We ran r2SCAN+rVV10 on CaSn4Te5 [Immm] and found that its volume is 32 Å³/atom.
Experiment gives FeAs2 (Pnnm) a volume of 15.24 Å³/atom (diffraction). We ran r²SCAN on FeAs$_{2}$ [Pnnm] and found that its volume is 15 Å³/atom.
When Ta4MoAs4 [I4/m] is calculated with r²SCAN, the volume is 18 Å³/atom.
When Cd$_{2}$Zn$_{2}$TeS$_{3}$ [C2] is calculated with r2SCAN+rVV10, the volume is 24 Å³/atom.
When Cu$_{2}$GaBS$_{4}$ [I$\bar{4}$2m] is calculated with r²SCAN, the volume is 16 Å³/atom.
We ran r2SCAN+rVV10 on Na$_{2}$Ge(OH)$_{6}$ [R$\bar{3}$] and found that its volume is 8 Å³/atom.
We ran r²SCAN on La$_{11}$Sn$_{10}$ [I4/mmm] and found that its volume is 33 Å³/atom.
We ran r²SCAN on Sc$_{2}$N [Fd$\bar{3}$m] and found that its volume is 16 Å³/atom.
As measured, CuAl (C2/m) has a volume of 14.03 Å³/atom (diffraction). We ran r²SCAN on CuAl [Pm$\bar{3}$m] and found that its volume is 13 Å³/atom.
Measurements on InTeBr (P21/c) find a volume of 34.31 Å³/atom (diffraction). We ran r2SCAN+rVV10 on InTeBr [P2$_{1}$/c] and found that its volume is 35 Å³/atom.
When SrMgCr(PO$_{4}$)$_{2}$ [P$\bar{1}$] is calculated with r²SCAN, the volume is 12 Å³/atom.
When Ba2YCu2CoO7 [Ima2] is calculated with r²SCAN, the volume is 14 Å³/atom.
Experimentally, Pr2Ni2Cd (P4/mbm) has a volume of 21.60 Å³/atom (diffraction). When Pr$_{2}$Ni$_{2}$Cd [P4/mbm] is calculated with r²SCAN, the volume is 22 Å³/atom.
In the lab, KNdTe2 (R-3m) shows a volume of 36.97 Å³/atom (diffraction). We ran r2SCAN+rVV10 on KNdTe$_{2}$ [R$\bar{3}$m] and found that its volume is 37 Å³/atom.
When Er$_{2}$Ni$_{2}$Sn [P4/mbm] is calculated with r²SCAN, the volume is 19 Å³/atom.
As measured, KZn4Sb3O12 (R3) has a volume of 12.44 Å³/atom (293 K, diffraction). When KZn4Sb3O12 [R3, No. 146] is calculated with r²SCAN, the volume is 13 Å³/atom.
In the lab, Sr2Si (Pnma) shows a volume of 33.35 Å³/atom (diffraction). When orthorhombic Sr$_{2}$Si [Pnma] is calculated with r²SCAN, the volume is 33 Å³/atom.
When ZnAlPS [Pmn2$_{1}$] is calculated with r²SCAN, the volume is 20 Å³/atom.
When La$_{4}$GeSe$_{3}$ [I4/mmm] is calculated with r²SCAN, the volume is 29 Å³/atom.
We ran rev-vdW-DF2 on Sn$_{2}$Se$_{3}$ [P$\bar{3}$m1] and found that its volume is 26 Å³/atom.
We ran r²SCAN on MnAl$_{2}$O$_{4}$ [Imma] and found that its volume is 10 Å³/atom.
When CaPd5Si [P4/mmm] is calculated with r²SCAN, the volume is 16 Å³/atom.
We ran r²SCAN on CoRu [Pmma] and found that its volume is 12 Å³/atom.
When RhPBr$_{2}$ [P3m1] is calculated with HSE06+D3, the volume is 21 Å³/atom.